Q: What does HSE06+BSE give for Na2TlNbO4 (I-42m) (-3% biaxial strain in the (001) plane)?
A: The binding energy of the lowest zero-momentum exciton is 0.566 eV, the excitation energy of the lowest-lying bright excitonic state is 3.973 eV and the refractive index n at 589 nm with electron-hole interaction is 2.191.

Q: What does hybrid DFT (HSE06) give for Cd3Zn3SeTe5 (P3m1) (+1% uniaxial strain along [0001])?
A: The mean transverse strain ε_trans is -0.277 %.

Q: What does DFT (PBEsol) give for cubic hafnium germanide Hf3Ge (No. 221)?
A: The λ_ep is 0.689 and the 300 K electron mean free path is 3.551 nm.

Task: estimate the DFT (PBEsol) result for cooperite (platinum monosulfide) (+0.75% shear deformation between [110] and [001]).
Answer: calculated VBM–CBM gap 0.52 eV
As measured, PtS (tetragonal, B17, P42/mmc) has a band gap of 0.64 eV (polycrystal, thermal gap, p-type).

Q: What does DFT (r2SCAN) give for trigonal francium rubidium silver telluride FrRbAg2Te2 (No. 164) (+1.12% shear deformation between [11-20] and [1-100])?
A: The calculated E_g (direct) is 0.800 eV.

Q: What does DD-PBE0 give for tetragonal sodium aluminum sulfide NaAlS2 (No. 122) (lattice fixed to that of AgAlS2)?
A: The calculated E_g (direct) is 5.986 eV.

Q: What does MACE-MPA-0 (machine-learned potential) give for tetragonal scandium titanium phosphide ScTiP (No. 129)?
A: The B_0 is 121 GPa.

Q: What does hybrid DFT (HSE06) give for triclinic rubidium zinc fluoride Rb3ZnF6 (No. 2)?
A: The formation energy per atom is -2.35 eV per atom.

Task: estimate the DFT (PBEsol) result for cubic YZrAl4 intermetallic (No. 216).
Answer: atomic volume 18.5 Å³ per atom

Task: estimate the SCAN+rVV10 result for CdSiN2 (I-42d) (at 4 GPa).
Answer: calculated E_g (direct) 2.841 eV

Task: estimate the DFT (PBEsol) result for rhombohedral Ge2STe (No. 166).
Answer: atomic volume 22.2 Å³ per atom

Task: estimate the PET-OMAD-S (machine-learned potential) result for tetragonal Ti3Ir2Pt intermetallic (No. 123) (+2.4% biaxial strain parallel to (001), zero out-of-plane strain) (remark: without LO-TO splitting).
Answer: maximum zone-center phonon frequency (no LO-TO splitting) 278 cm-1

Q: What does DFT (r2SCAN) give for Ga2AlBP4 (Amm2) (-4.5% uniaxial strain along [010]) (remark: doubtful)?
A: The static relative permittivity is 10.9.

Q: What does PET-OMat-S (machine-learned potential) give for Zn3HgSe2STe (Pm)?
A: The formation energy per atom is -0.50 eV per atom.

Q: What does r2SCAN+D3(BJ) give for BCl (P42/nmc) (at 2 GPa)?
A: The atomic volume is 18.8 Å³ per atom.
Experiment gives BCl (P42/nmc) at ambient pressure a volume of 22.29 Å³/atom (diffraction).

Q: What does DFT (LDA) give for tetragonal Cu2AgZn intermetallic (No. 123) (lattice fixed to that of Pd2AgZn)?
A: The DOS near E_F (about ±0.2 eV) is 0.298 states/eV per atom and the ⟨v_F⟩ is 10.06 10⁵ m/s.

Task: estimate the PET-OMat-S (machine-learned potential) result for tetragonal Ba2SrCa7Cd2 intermetallic (No. 107).
Answer: lowest zone-center optical phonon frequency (negative if imaginary) 34.09 cm-1

Q: What does r2SCAN+rVV10 give for SrPbO2 (Pmc21)?
A: The atomic volume is 17.4 Å³ per atom.

Q: What does BEEF-vdW give for tetragonal TiWCu intermetallic (No. 129) (+3.6% (110) biaxial strain)?
A: The atomic volume is 15.6 Å³ per atom.

Q: What does rSCAN give for NaAlSi (P-6m2)?
A: The DOS near E_F (about ±0.2 eV) is 0.199 states/eV per atom and the ⟨v_F⟩ is 4.581 10⁵ m/s.

Q: What does DFT (PBEsol) give for Ga3PAsSb (Imm2) (remark: without LO-TO splitting)?
A: The maximum zone-center phonon frequency (no LO-TO splitting) is 332 cm-1.

Q: What does MACE-MPA-0 (machine-learned potential) give for rhombohedral yttrium scandium aluminum nitride YSc5AlN7 (No. 160) (uniaxially strained by -3% along [1-100])?
A: The strain energy E_s is 11.56 meV/atom and the tension-positive uniaxial stress is -10.89 GPa.

Q: What does HISS give for trigonal hafnium niobium ruthenium nitride HfNbRuN3 (No. 149)?
A: The atomic volume is 10.7 Å³ per atom.

Task: estimate the hybrid DFT (HSE06) result for Ti2Pt2GeSi (P-4m2) (+1.2% biaxial strain in the (001) plane).
Answer: calculated VBM–CBM gap 1.57 eV

Q: What does DFT (r2SCAN) give for cubic aluminium arsenide (ε = +3% along [110], all other strain components zero)?
A: The strain energy E_s is 8.845 meV/atom and the tension-positive uniaxial stress is 4.029 GPa.

Q: What does DFT (PBEsol) give for tetragonal MgHfZrZn intermetallic (No. 99)?
A: The basal-plane ρλ is 10.45 10⁻¹⁶ Ω m², the bulk resistivity × MFP, c direction is 28.56 10⁻¹⁶ Ω m², the VRH Poisson's ratio is 0.274, the polycrystalline longitudinal sound velocity is 4.237 km s⁻¹, the transverse sound velocity v_t of the polycrystalline aggregate is 2.363 km s⁻¹ and the θ_D from the mean sound velocity is 290.2 K.

Task: estimate the DFT (PBEsol) result for tetragonal rubidium sodium magnesium arsenide RbNaMg2As2 (No. 99).
Answer: formation energy per atom -0.62 eV per atom

Task: estimate the DFT (PBEsol) result for orthorhombic TaIrRhNi intermetallic (No. 47) (lattice fixed to that of HfIrRhNi).
Answer: total magnetic moment per atom 0.00 Bohr magnetons per atom

Q: What does DFT (r2SCAN) give for Y6C2NO3 (C2/m) (at 2 GPa) (remark: without LO-TO splitting)?
A: The maximum zone-center phonon frequency (no LO-TO splitting) is 570 cm-1.

Q: What does PBEsol+U give for cubic radium zirconium titanium oxide Ra2ZrTiO6 (No. 225) (remark: doubtful: it includes the strain energy of another functional's geometry)?
A: The ΔE_mix vs. Pm-3m RaTiO3 and Pm-3m RaZrO3 is -7.619 meV/atom.

Task: estimate the non-SCC DFTB (tight binding) result for SiO2 (P21/c) (-2.4% biaxial strain in the (001) plane).
Answer: atomic volume 12.8 Å³ per atom
In the lab, unstrained SiO2 (P3121) shows a volume of 12.62 Å³/atom (diffraction).

Q: What does GFN1-xTB (tight binding) give for Ti3HfC2N2 (Cmmm)?
A: The atomic volume is 10.0 Å³ per atom.